Calculated properties

crystal	symmetry	system	method	remark	result	observed
Th2Ag	I4/mcm, no. 140	-	PET-OMat-S (machine-learned potential)	-	lowest optical phonon frequency at Γ (imaginary shown as negative) 47.94 1/cm	-
Cs2PbGeO4	C2, no. 5	-	optB88-vdW	-	calculated band gap 2.48 eV	-
Al2SeS	P-6m2	-	LDA	-	electron effective mass m* 0.67 m_0	-
TiTaRu2	P4/mmm, no. 123	at 4 GPa	MACE-MPA-0 (machine-learned potential)	-	atomic volume 14.9 Å^3/atom	-
TiNb5N6	P-6m2	-	PET-MAD-S 1.6 (machine-learned potential)	-	bulk modulus 236 GPa	-
GaAlAsSb	R3m, no. 160	at 2 GPa	PBE	-	unit-cell edge length a 4.176 Å; unit-cell parameter c 20.53 Å; mass density 4.714 g/cm3; ⟨dNN⟩ 2.520 Å; shortest Al nearest-neighbour distance 2.519 Å; maximum distance from Al to its first-shell neighbors 2.660 Å	-
Pd3In3Sn2	R3m	-	r2SCAN	-	average DOS within approximately ±0.2 eV of the Fermi level 0.379 states/eV per atom	-
tantalum digermanide	I4/mmm, no. 139	+2% uniaxial strain along [100]	PBEsol	-	unit-cell parameter c 8.423 Å; mass density 11.26 g/cm3; ⟨dNN⟩ 2.759 Å; shortest Ge nearest-neighbour distance 2.758 Å; maximum distance from Ge to its first-shell neighbors 2.832 Å; average strain perpendicular to the loading direction -0.540 %	unstrained TaGe2 (CrSi2 type, P6222): density 11.28 g/cm³ (pycnometric)
Mg3ZnO4	Imm2, no. 44	-	MACE-MPA-0 (machine-learned potential)	-	E_f -2.47 eV/atom	-
TiTa	Cmmm	+2.4% uniaxial strain along [100], other dimensions held	PBE	-	⟨dNN⟩ 2.864 Å; shortest Ta nearest-neighbour distance 2.864 Å; maximum distance from Ta to its first-shell neighbors 2.865 Å	-
Sb2Te3	R-3m	+1.5% uniaxial strain along [11-20]	LDA	without LO-TO splitting	ω_max(Γ) 165 1/cm	unstrained Sb2Te3 (rhombohedral layered tetradymite type, R-3m): highest zone-centre phonon 165.3 cm⁻¹ (single crystal, 300 K, Raman spectroscopy)
Sc2Sb2SeSTe4	Imm2, no. 44	-	PBEsol	-	atomic volume 26.9 Å^3/atom	-
HfZrAu2Al2	P-62m, no. 189	-	PBE	-	average DOS within approximately ±0.4 eV of the Fermi level 0.455 states/eV per atom	-
CoPSe3	R-3, no. 148	-	rev-vdW-DF2	-	calculated band gap 0.00 eV	-
Sr2CrVO6	P4/mmm, no. 123	-	PBEsol+U	not the ground state	average DOS within approximately ±0.2 eV of the Fermi level 0.181 states/eV per atom; DOS spin polarization near EF 100 %; largest on-site spin moment 2.498 μ_B	-
Mg5Ge3H	I4/mcm, no. 140	-	r2SCAN	doubtful: it includes the strain energy of another functional's geometry	E_f -0.22 eV/atom	-
D8m pentatungsten trisilicide	-	+2% uniaxial strain along [001]	LDA	-	calculated band gap 0.00 eV	unstrained W5Si3 (I4/mcm): band gap 0 eV (a metal, no gap)
wurtzite magnesium telluride	-	+1% biaxial strain in the (0001) plane	PBE	-	strain perpendicular to the (0001) plane -0.831 %	-
silver metasilicate	Cmcm, no. 63	-	PBEsol	without LO-TO splitting	ω_max(Γ) 1077 1/cm	-
CoCaCr4O8	F-43m, no. 216	-	LDA+U	not the ground state	largest on-site spin moment 2.952 μ_B	-
ScMo2Cr	P2/m, no. 10	+2% biaxial strain in the (100) plane, other dimensions held	PBE	-	average DOS within approximately ±0.2 eV of the Fermi level 1.099 states/eV per atom; average vF 3.402 10⁵ m/s; strain energy 15.11 meV per atom; mean in-plane stress σ∥ (positive = tensile) 7.182 GPa	-
La2TiGaO6	P4/mmm, no. 123	at 10 GPa	PBEsol	-	unit-cell edge length a 3.829 Å; unit-cell parameter c 7.669 Å; mass density 7.258 g/cm3; ⟨dNN⟩ 2.064 Å; shortest Ti nearest-neighbour distance 1.914 Å; maximum distance from Ti to its first-shell neighbors 1.937 Å	-
cubic TiS2	Fd-3m	-	PBEsol	-	atomic volume 18.5 Å^3/atom	TiS2 (C2/m): volume 39.12 Å³/atom (diffraction)
Au4PbSiSb4	Amm2, no. 38	-	PBEsol	doubtful	average DOS within approximately ±0.2 eV of the Fermi level 0.498 states/eV per atom	-